First-principles data

At the HSE level, 1T-ZrS2 shows an optical permittivity ε_opt of 6.23. Experimentally, it has an electronic permittivity of 9.23 (in the basal plane, infrared reflectivity). At the B3LYP level, Ba5(BO3)3F [Pnma] shows a calculated Eg (direct) of 5.75 eV. Experiment gives it an optical gap of 5.3 eV (orthorhombic, Sr5(BO3)3F type, single crystal, 300 K, optical absorption). According to vdW-DF2, monoclinic Bi2O3 has a longitudinal elastic wave velocity of 3.13 km/s, a transverse sound velocity vt of 1.77 km/s and a TD of 219 K. Measurements on Bi2O3 (P21/c) find a Debye temperature of 316 K (α). According to BLYP, pyrite FeS2 [Pa-3] has a bulk elastic modulus of 125 GPa. When it is measured, the bulk modulus is 143 GPa (pyrite, 298 K, DAC XRD compression).